Computed values

With DFT (LDA), we obtain for a sheet of alpha-GeSe in Pnma (1 layer) an energy of cleavage of 0.4 J m-2.
Calculations on a sheet of CrSiTe3 in R-3 (2 layers) with PET-OMat-S+D3(BJ) (machine-learned potential) yield an energy of cleavage of 0.5 J m-2.
With DFT (r2SCAN), we obtain for Au replacing Ba in cubic BaSnO$_{3}$ (12.5% Au substitution) (remark: doubtful: the result may have an error that comes from the set-up or the analysis) a mean dopant-site bond length (CN = 12) of 2.905 Å.
Calculations on a neutral Na monovacancy (11-fold site) in Na$_{6}$S$_{5}$O in P31m (vs. pure elements, 36 atoms/cell) with PET-OMat-S (machine-learned potential) yield a ΔE$_{f}$ of 1.8 eV.
Calculations on the (10-11) surface of hcp Rh in P63/mmc (6.2 Å film) with optB88-vdW yield an electronic density of states near the Fermi level (within about 0.2 eV) of 1.794 states/eV per atom.
Calculations on BiSbTe$_{3}$ in R$\bar{3}$m with PBE+D3(BJ) yield a lattice parameter a of 4.330 Å, a unit cell dimension c of 60.10 Å, a density of 7.284 g/cc, a mean nearest-neighbor separation of 3.063 Å and a mean spacing of neighbouring layers of 10.02 Å.
With DFT (PBEsol), we obtain for ThCr2Si2-type LaCo$_{2}$P$_{2}$ an atomic volume of 15 Å3/atom.
Calculations on the (11-20) face of Sn3SSeTe in #156 (6.4 Å slab) with DFT (r2SCAN) yield a surface energy σ of 0.3 J m-2.
Calculations on S substituting for P in RbPb2PBr2 in P-6m2 (1 in 4) with DFT (PBEsol) (remark: doubtful) yield a net spin magnetisation per cell of 0.000 Bohr magnetons and a largest atomic spin magnetic moment of 0.000 Bohr magnetons.
Calculations on the (100) surface of In2Al3P5 in Imm2 (8.0 Å film) with DFT (PBE) (remark: doubtful: it includes the strain energy of another functional's geometry) yield a surface energy σ of 0.7 J m-2.
Calculations on the In$_{2}$NSb(11$\bar{2}$0) surface in R3m (5.8 Å thick) with DFT (r2SCAN) (remark: doubtful) yield a work function Φ of 4.6 eV.
With DFT (LDA), we obtain for an isolated sheet of BiSbN$_{2}$F$_{2}$ in C2/c (1-layer slab) an energy of cleavage of 0.4 J m-2.
Calculations on the TiMoN$_{2}$(11$\bar{2}$0) surface in P$\bar{6}$m2 (4.3 Å thick) with MACE-MPA-0 (machine-learned potential) yield a surface energy σ of 2.2 J m-2.
Calculations on the vacancy-ordered double perovskite Rb$_{2}$TeCl$_{6}$(111) surface in Fm$\bar{3}$m (6.1 Å thick) with DFT (LDA) yield a conduction band minimum below the vacuum level of 3.7 eV.
With DFT (PBEsol), we obtain for P replacing O in cuprite (Cu$_{2}$O) (1/8 substitution) a lattice parameter a of 4.312 Å, a mean dopant-site bond length (CN = 4) of 2.127 Å and a lattice volume change on a per-atom basis of 5.799 %.
With DFT (PBE), we obtain for Au replacing Hg in ordered Cd$_{0.5}$Hg$_{0.5}$Te in R3m (1/7 substitution) an energy of substitution of 0.6 eV.
With HSE06@PBE, we obtain for the (100) surface of InAl2PAs2 in I-4m2 (6.1 Å film) a conduction band minimum below the vacuum level of 4.8 eV.
Calculations on a (11$\bar{2}$0) surface slab of NaBiS$_{2}$ (~8 Å thick ({110} of the parent cubic lattice), outermost Bi replaced by Sb) with DFT (PBE) yield a conduction band minimum below the vacuum level of 3.1 eV.
With SevenNet-0 (machine-learned potential), we obtain for the InCu$_{3}$O$_{2}$(0001) surface in R$\bar{3}$m (9.8 Å thick) a surface energy σ of 0.2 J m-2.
Calculations on Cd2HfSnO6 in Cm with DFT (PBEsol) yield an atomic volume of 14 Å3/atom.
With DFT (LDA), we obtain for the ordered Zr$_{0.5}$Ti$_{0.5}$Si(100) surface in Pmn2$_{1}$ (5.6 Å thick) a work function Φ of 4.1 eV.
With DFT (LDA), we obtain for a neutral N monovacancy in Sr$_{2}$BN$_{2}$Br in R$\bar{3}$m (vs. pure elements, 24 atoms/cell) (remark: doubtful: it includes the strain energy of another functional's geometry) a ΔE$_{f}$ of 4.4 eV.
With DFT (PBEsol), we obtain for the FeCoB(110) surface in Fmmm (7.1 Å thick) a net magnetization of 1.0 μB/atom.
Calculations on Tl replacing Hg in ordered Mg$_{0.5}$Hg$_{0.5}$Se$_{0.5}$Te$_{0.5}$ in R3m (14.3% Tl substitution) with HSEsol yield a largest atomic spin magnetic moment of 0.109 Bohr magnetons.
With DFT (LDA), we obtain for an isolated sheet of TiPI in P3m1 (4-layer slab) a calculated VBM–CBM gap of 0.0 eV.
Calculations on the (11-20) surface of MgZnO2 in R-3m (4.5 Å film) with DFT (LDA) yield a surface energy σ of 2.2 J m-2.
With hybrid DFT (HSE06), we obtain for the tetragonal Cu$_{2}$HgI$_{4}$(101) surface (11.1 Å thick) a calculated minimum direct energy gap of 2.047 eV. In the lab, Cu2HgI4 (I-42m) shows a band gap of 1.96 eV (film, optical measurement).
With DFT (PBEsol), we obtain for the (110) surface of CuGaAl in F-43m (10.1 Å film) (remark: doubtful) an electronic density of states near the Fermi level (within about 0.2 eV) of 0.285 states/eV per atom.
With PET-OMAD-S (machine-learned potential), we obtain for the Mg$_{2}$ZnO$_{3}$(100) surface in C2/m (6.4 Å thick) a surface energy σ of 0.9 J m-2.
Calculations on the (100) surface of Hf3C2N in C2/m (6.8 Å film) with DFT (PBE) yield an electronic density of states near the Fermi level (within about 0.2 eV) of 0.192 states/eV per atom.
Calculations on the InGaMgO$_{4}$(11$\bar{2}$0) surface in R3m (8.4 Å thick) with DFT (PBE) yield an ionization potential (IP) of 6.0 eV.
With MACE-MPA-0 (machine-learned potential), we obtain for RuPdZnPb in P4mm (remark: without LO-TO splitting) a highest-frequency Γ mode without LO–TO splitting of 147 cm⁻¹.